Calculated properties

Compound  Space group  Case  Theory  Remark  Result  expt.
Mg2SbSe2  P63/mmc  -  r²SCAN+D4  -  V/N 25.2 A^3/atom  -
Ag2PdSn  Pm  -1% biaxial strain in the (001) plane  PBE+SOC  -  computed band gap 0.00 eV  -
RuCoVSi6  P3m1  -  optB86b-vdW  doubtful: it includes the strain energy of another functional's geometry  ΔHf -0.25 eV/atom  -
tetragonal BaCrS2  No. 129  -  DFT-r2SCAN  -  net magnetic moment μ 1.00 μB/atom  -
rhombohedral Nb4CrN5  No. 166  -  AM05  -  electronic density of states near the Fermi level (within about 0.2 eV) 0.466 states/eV per atom; spin polarization near the Fermi level -6.73 %; largest on-site spin moment 1.853 μB  -
orthorhombic InCuO  No. 67  under 10 GPa  PW91  -  electronic density of states near the Fermi level (within about 0.2 eV) 0.156 states/eV per atom  -
tetragonal ordered InP0.8As0.2  No. 82  -  DFT-r2SCAN  -  shear modulus (VRH average) 33.19 GPa; isotropic Young's modulus in the Voigt–Reuss–Hill (VRH) scheme 85.29 GPa; elastic stiffness c11 103.0 GPa; elastic stiffness c12 43.51 GPa; elastic stiffness c13 51.72 GPa  -
monoclinic ordered Sc0.75In0.25N  No. 12  ε_biax = -0.5% in the (001) plane  DFT (LDA)  -  conduction-band effective mass 0.46 mₑ  -
MnP-type NiSi  Pnma  -  DFT-PBEsol  -  V/N 11.8 A^3/atom  volume 12.15 Å³/atom (diffraction)
T2-MgAl2C2  P-3m1  +1.2% biaxial strain in the (0001) plane  MACE-MPA-0+D3(BJ) (machine-learned potential)  -  V/N 11.5 A^3/atom  unstrained MgAl2C2 (P-3m1): volume 11.49 Å³/atom (298 K, diffraction)
cubic LaB6  No. 221  -  DFT-r2SCAN  without LO-TO splitting  highest optical phonon frequency at Γ 1261 cm^-1  highest zone-centre phonon 1262 cm⁻¹ (single crystal, A1g mode, highest of the Raman-active modes, Raman scattering)
rhombohedral LaTlSSe  No. 160  -  DFT-r2SCAN  doubtful: it includes the strain energy of another functional's geometry  ΔHf -1.72 eV/atom  -
monoclinic InTaN2O  No. 12  under 12 GPa  DFT-PBEsol  -  computed Eg^dir 0.593 eV  -
InSnTe2  P4/mmm  +1% biaxial strain in the (001) plane, other dimensions held  MACE-MPA-0 (machine-learned potential)  -  energy relative to the unstrained structure 1.786 meV/atom; mean in-plane normal stress in the tension-positive convention 0.871 GPa  -
monoclinic ordered Hf0.2Zr0.8N  No. 12  with the lattice vectors of HfTi4N5  DFT-PBEsol  -  mean nearest-neighbour distance 2.123 angstrom; Zr-site bond length averaged over the 6 nearest neighbours 2.144 angstrom  -
CoPd  P-6m2  -  PBE+D2  -  electronic density of states near the Fermi level (within about 0.2 eV) 1.014 states/eV per atom; ⟨vF⟩ 3.337 10⁵ m/s; spin polarization near the Fermi level -74.18 %; largest on-site spin moment 1.931 μB  CoPd (phase not stated): ordered moment 2 μB (for Co, neutron diffraction)
SnSi4C5  R3m  +4.5% shear strain between [1-100] and [0001]  GFN1-xTB (tight binding)  -  orientationally averaged effective hole mass (harmonic average) 1.144 mₑ; energy relative to the unstrained structure 6.894 meV/atom; shear component of the stress tensor 4.236 GPa  -
monoclinic ordered Hf0.5Zr0.5N  No. 12  -  DFT-PBEsol  -  electronic density of states near the Fermi level (within about 0.2 eV) 0.314 states/eV per atom  -
alpha-CoSO4  -  spin polarisation off  DFT-r2SCAN  -  computed band gap 0.00 eV  -
monoclinic Ni3Sn2Sb2  No. 8  -  PET-OMat-S (machine-learned potential)  without LO-TO splitting  highest optical phonon frequency at Γ 237 cm^-1  -
tetragonal ordered InP0.6As0.4  No. 119  -  DFT-PBE  -  lattice parameter a 4.281 angstrom; cell parameter along the c axis 30.20 angstrom; mass density 4.902 g cm⁻³; mean nearest-neighbour distance 2.608 angstrom  -
monoclinic CdCoCl4  No. 12  -  rev-vdW-DF2  -  net magnetic moment μ 0.50 μB/atom  -
tetragonal Li4PbSe2I2  No. 123  +3.6% [100] uniaxial strain, lateral dimensions fixed  DFT-PBE  -  mean nearest-neighbour distance 2.729 angstrom; minimum distance from I to its nearest neighbors 3.099 angstrom; largest I–ligand distance in the first coordination shell 3.391 angstrom  -
SnSi4Ge5  R3m  +2% biaxial strain in the (0001) plane, other dimensions held  AM05  -  computed band gap 0.00 eV  -